AgBiOS (P4/nmm): theory against experiment

### Lattice constant c
| source | value | notes |
|---|---|---|
| measured | 9.228 Å | tetragonal ZrSiCuAs type, powder XRD |
| HSE06+D3 | 9.061 Å | calculated |

### Band gap
| source | value | notes |
|---|---|---|
| measured | 1.5 eV | tetragonal ZrSiCuAs type, powder, diffuse reflectance UV-Vis |
| PBE | 0.56 eV | calculated |
| HSE06 | 1.37 eV | calculated |
| HSE06+D3 | 1.38 eV | calculated |
| r2SCAN | 0.90 eV | calculated |
| r2SCAN+D4 | 0.85 eV | calculated |
| vdW-DF2 | 0.61 eV | calculated |
| OFR2 | 0.59 eV | calculated |
| rev-vdW-DF2 | 0.55 eV | calculated |
| r2SCAN+rVV10 | 0.89 eV | calculated |
| DD-r2SCANH | 1.35 eV | calculated |
| r2SCAN+D3(BJ) | 0.91 eV | calculated |
| HSE06 with spin-orbit coupling | 1.15 eV | calculated |
| DD-r2SCANH with spin-orbit coupling | 1.23 eV | calculated |

### Lattice constant a
| source | value | notes |
|---|---|---|
| measured | 3.913 Å | tetragonal ZrSiCuAs type, powder XRD |
| HSE06+D3 | 3.92 Å | calculated |